HSEsol predicts that the (010) surface of CsMgTlTe2 in C2/m (7.0 Å film) has a computed band gap of 2.33 eV. PBEsol gives a (110) film of Co₃Pt₂Al (approximately 8 Å in thickness, {110}-oriented in the parent tetragonal frame, titanium in place of the outermost aluminum) a magnetic moment of 0.70 μB per atom. r²SCAN+D3(BJ) predicts that calcium titanate-type magnesium aluminate has a computed widest gap near the Fermi level of 6.214 eV and a computed gap between filled and empty levels of 6.214 eV. r²SCAN gives CaMgAu5 in I-4m2 a formation energy of -0.57 eV per atom. PBEsol predicts that Zn on the Cu site in Co₄NiCu in #174 (sublattice concentration 1/6) has a density of states within about 0.4 eV of the Fermi level of 1.040 states/eV per atom, a spin polarisation near the Fermi level of -64.89 % and a largest spin moment on one atom of 1.672 μB. SevenNet-l3i5 (machine-learned potential) gives Pd₃Ni₂ in #15 a lowest optical phonon at the zone centre (negative if imaginary) of 55.94 cm⁻¹. optB88-vdW predicts that Ge on the C site (next to 2 Hf, 1 Mo and 3 Zr) in HfZr₂MoC₄ in #2 (sublattice concentration 1/16) (remark: doubtful: it includes the strain energy of another functional's geometry) has a substitution energy of 3.52 eV. vdW-DF gives Ca substituting for V in spinel MgV2O4 in Fd-3m (12.5% Ca) (remark: not the ground state) a density of states within about 0.4 eV of the Fermi level of 0.520 states/eV per atom, a spin polarisation near the Fermi level of 96.53 %, a net spin moment of the cell of 13 μB and a largest spin moment on one atom of 1.767 μB. r²SCAN predicts that P on the Ge site (next to 4 Si) in Sn₂Si₅C₄Ge₃ in #8 (11.1% P doping) has a density of states within about 0.4 eV of the Fermi level of 0.150 states/eV per atom. HSE06 gives Se on the O site (4-fold site) in Mg₂BiVO₆ in #63 (sublattice concentration 1/24) a substitution energy of 3.96 eV. SOGGA gives the (001) surface of ZrCoGe in Pnma (14.3 Å film) a work function of 3.44 eV. HISS predicts that a neutral Bi interstitial in Y₆PdBi₂ in #157 (periodic cell with 27 atoms) (remark: doubtful: a label or description may not fit the structure that was computed) has a density of states within about 0.4 eV of the Fermi level of 0.774 states/eV per atom. r²SCAN gives a LaCO(010) slab in #12 (d_slab = 7.9 Å) an ionization energy of 4.72 eV. r²SCAN gives a neutral N monovacancy (next to 1 In, 2 Sc and 3 Y) in Y₃Sc₃In₂N₈ in #10 (periodic cell with 32 atoms) a mean outward shift of the defect site's first shell of neighbours of 0.047 Å and a largest shift of a host atom of 0.259 Å. r²SCAN+rVV10 gives O on the F site (next to 1 Sc) in ScAg₂CoF₇ in #74 (sublattice concentration 1/28) (remark: not the ground state) a computed widest gap near the Fermi level of 1.213 eV. When SrNb2O6 (P21/c) is measured, the volume is 13.18 Å³/atom (diffraction). r²SCAN predicts that strontium metaniobate (SrNb₂O₆) in #55 has a volume of 13.4 Å³ per atom. HSE06 predicts that a FeAuSb₄(010) slab in #14 (d_slab = 12.8 Å) has a magnetic moment of 0.31 μB per atom. r²SCAN+SOC predicts that an YSc₄Pd₅(101) slab in #123 (d_slab = 13.0 Å) has a work function of 3.62 eV. r²SCAN predicts that Cu on the Hg site (site 4 of 4) in Hg₄Zn₃Te₇ in #8 (sublattice concentration 1/12) has a lattice constant a of 7.735 Å, a lattice constant b of 4.469 Å, a lattice constant c of 25.89 Å, a mean distance from the doped site to its 4 nearest neighbours of 2.558 Å and a change in volume per atom of -1.895 %. PBEsol+DMFT predicts that the (010) surface of HfTiMo2N4 in C2/m (4.3 Å film) has a largest lasting moment of a d shell in the paramagnet of 0.261 μB, a largest instantaneous moment of a d shell of 1.759 μB and a mass enhancement of the quasiparticles of 1.260. optB88-vdW predicts that Si substituting for C in Hf2PbC in P63/mmc (1 in 8) (remark: doubtful: it includes the strain energy of another functional's geometry) has a substitution energy of 2.51 eV. r²SCAN gives a neutral Ni monovacancy (next to 4 Co, 6 Ni and 2 Pt) in Co₂PtNi₃ in #38 (periodic cell with 36 atoms) a density of states within about 0.4 eV of the Fermi level of 1.010 states/eV per atom, a spin polarisation near the Fermi level of -70.96 %, a net spin moment of the cell of 38.28 μB and a largest spin moment on one atom of 2.092 μB. r²SCAN+D3(BJ)-ATM gives La₂Zr₂GeO₉ in #12 a formation energy of -3.36 eV per atom. BEEF-vdW predicts that a HgInPSe(112̄0) slab in #160 (d_slab = 6.3 Å) has an ionization energy of 5.62 eV. PBEsol gives Zn on the As site in Ba₂Au₂SnAs in #187 (sublattice concentration 1/4) (remark: doubtful) a substitution energy of 1.19 eV. r²SCAN predicts that neutral antisite W on the Ta sublattice (14-fold site) in Ta₂NbW₄ in #8 (periodic cell with 28 atoms) has a density of states within about 0.4 eV of the Fermi level of 0.592 states/eV per atom. BEEF-vdW gives a Fe₃As(0001) slab in #194 (d_slab = 6.3 Å) a density of states within about 0.2 eV of the Fermi level of 0.980 states/eV per atom, a spin polarisation near the Fermi level of -20.30 % and a largest spin moment on one atom of 2.641 μB. Experiment gives undoped MoO3 (orthorhombic alpha-MoO3, Pnma) a band gap of 3.2 eV. HSE06 gives P substituting for Mo in MoO3-II in P21/m (12.5% P) a computed widest gap near the Fermi level of 2.316 eV, a computed gap between filled and empty levels of 2.316 eV, a net spin moment of the cell of 1 μB and a largest spin moment on one atom of 0.653 μB. r²SCAN gives Fe₄P₂O₁₁ in #2 (remark: not the ground state) a formation energy of -1.96 eV per atom. mBEEF predicts that the (100) surface plane of magnesium silicide (Mg₂Si) in #129 (d_slab = 4.1 Å) (remark: doubtful: it includes the strain energy of another functional's geometry) has a surface energy of 0.62 J/m². HSE06 gives CaBi₂O₄ in #12 a computed smallest direct gap of 3.198 eV. GFN1-xTB (tight binding) gives As on the Si site (site 5 of 8) in GeSi₄C₂ in #8 (sublattice concentration 1/24) a density of states within about 0.4 eV of the Fermi level of 0.196 states/eV per atom.